Simulation summary

formula & symmetry & system & functional & remark & net magnetic moment μ [μB per atom] & experimental value \\
\hline
CrCoCl3Br3 & R3 & - & LDA & - & 0.4 & - \\
nickel gallium oxide NiGa$_2$O$_4$ & I4/mmm & - & PBEsol & - & 0.1 & - \\
scandium ruthenium nickel oxide ScRuNi$_2$O$_6$ & R3 & - & PBE & not the ground state; doubtful & 0.1 & - \\
Mn$_3$Sn intermetallic & I4/mmm & +1.2% isotropic strain within the (001) plane & PBEsol & - & 0.2 & - \\
half-Heusler MnPdSb & - & - & PBE & - & 1.4 & saturation moment per atom 1.32 μB (C1b) \\
HCrO2 & I4/m & - & r2SCAN & - & 0.8 & - \\
RuRhCo$_2$ intermetallic & Cm & +2% biaxial strain in (010), no Poisson relaxation & PBE & - & 0.9 & - \\
perovskite RbVF$_3$ & - & - & PBE & - & 0.0 & - \\
Mn2Co4SnSb & R-3m & - & LDA & - & 1.4 & Co2MnSn0.5Sb0.5 (alloy, Fm-3m): saturation moment per atom 1.315 μB (5 K, SQUID) \\
ruthenium bromide RuBr$_3$ & - & sheet & PBE & - & 0.2 & - \\
MnRu$_6$Al intermetallic & P4/mmm & - & r2SCAN & doubtful & 0.1 & - \\
BaMnSb2 & I4/mmm & +2.4% biaxial strain in the (100) plane, other dimensions held & PBEsol & - & 0.0 & - \\
MnRhNiSn intermetallic & F$\bar{4}$3m & - & PBEsol & - & 1.1 & MnRhNiSn (L2_1 Heusler, Fm-3m): saturation moment per atom 1.01 μB \\
chromium fluoride CrF$_2$ & P2$_1$/c & +1.2% isotropic strain within the (100) plane & r²SCAN0 & - & 1.3 & - \\
CuAgCr$_2$Ti$_2$S$_8$ & Imm2 & [100] axis strained uniaxially by +1% & HSE06 & - & 0.4 & - \\
rutile CoF$_2$ & - & - & LDA & - & 0.0 & - \\